Simulation summary

tetragonal Co3Mn (space group P4/mmm) was studied in rVV10+SOC, where its DOS near EF (about ±0.2 eV) equals 1.399 states/eV per atom, its maximum local spin moment equals 2.657 μ_B and its largest magnitude of the atomic orbital moment μL equals 0.079 μ_B. Measurements on Co0.75Mn0.25 (alloy, Fm-3m) find an ordered moment of 0.6 μB (for Co, average moment).
monoclinic AgCu3 (space group C2/m) (+1.2% isotropic strain within the (001) plane) was studied in v2-sregTM, where its DOS near EF (about ±0.2 eV) equals 0.306 states/eV per atom and its ⟨vF⟩ equals 9.933 10⁵ m/s.
Within r²SCAN+rVV10, TiPdAu (space group I4mm) (-2% uniaxial strain along [110]) is found to have a DOS near EF (about ±0.2 eV) of 0.453 states/eV per atom and a ⟨vF⟩ of 4.148 10⁵ m/s.
cubic FeInNbRu (space group F-43m) was studied in DFT (LDA), where its DOS near EF (about ±0.2 eV) equals 0.281 states/eV per atom and its ⟨vF⟩ equals 2.016 10⁵ m/s.